Simulation summary

| formula | space group | method | ΔHf [eV atom⁻¹] | lab value |
|---|---|---|---|---|
| Lu2TiO5 | Cmcm, No. 63 | HSE06+D3 | -3.5 | - |
| Ge2AsS2 | C2/m | vdW-DF-cx | -0.1 | - |
| α-Ga4GeO8 | - | HSE06 | -1.9 | - |
| La4Fe3IrSi4 | P-4m2, No. 115 | r2SCAN | -0.6 | - |
| CsSbTeO6 | Imma, No. 74 | r2SCANh | -1.5 | - |
| Ba2ErSbO6 | Fm-3m | HSE06 | -2.8 | - |
| CaGeO3 perovskite | Pnma, No. 62 | HSE06 | -2.3 | CaGeO3 (P-1): formation enthalpy -1280 kJ/mol (298 K, thermochemical tables) |
| Mg2MnGa3 | Cmcm | r2SCAN | -0.2 | - |
| Sr3YIr8 | P-4m2, No. 115 | r2SCAN | -0.5 | - |
| La5S7 | C2/m, No. 12 | r2SCAN | -2.5 | - |
| Sc5ZrN4 | C2/m, No. 12 | r2SCAN | -1.7 | - |
| B20 RuGe | P213, No. 198 | HSE06 | -0.5 | - |
| La4GeTe3 | Cmmm | r2SCAN+rVV10 | -1.7 | - |
| chalcopyrite CuGaSe2 | I-42d | r2SCAN+rVV10 | -0.6 | formation enthalpy -316.6 kJ/mol |
| monoclinic Ga2Se3 | - | r2SCAN+rVV10 | -0.7 | Ga2Se3 (phase not stated): formation enthalpy -406 kJ/mol, or -0.8416 eV/atom |
| K2NiF4-type Sr2MnO4 | - | r2SCAN | -2.8 | - |